Simulation summary

CaFe₂Si₂ [I4/mmm, No. 139] was studied in r²SCAN, where its highest vibration at Γ, without the longitudinal shift equals 368 cm⁻¹, its lowest optical vibration equals 165 cm⁻¹ and its root-mean-square frequency of the vibrations equals 260 cm⁻¹. YZn2In [Fm-3m] was studied in r²SCAN, where its volume equals 19.9 Å³/atom. CuIn₅S₈ thiospinel was studied in HSE, where its calculated least direct gap equals 1.24 eV. When CuIn5S8 (alloy, Fd-3m) is measured, the smallest direct gap is 1.62 eV (300 K, photoresponse edge of a surface barrier). CsMoO2(AsO4) [Fddd] was studied in DD-r2SCANH with spin-orbit coupling, where its excess of the least direct gap over the band gap by DD-r2SCANH equals 0.00 eV.